Computed values

orthorhombic Ag1 Ga1 S4 Zn2 (No. 40) was studied in PBEsol, where its theoretical energy band gap equals 0.36 eV.
double perovskite Ba2YNbO6 (uniaxial strain ε = +1% along [111]) was studied in HSE06@PBE, where its theoretical energy band gap equals 4.87 eV. As measured, unstrained Ba2YNbO6 (Fm-3m) has a band gap of 3.8 eV (powder, diffuse reflectance).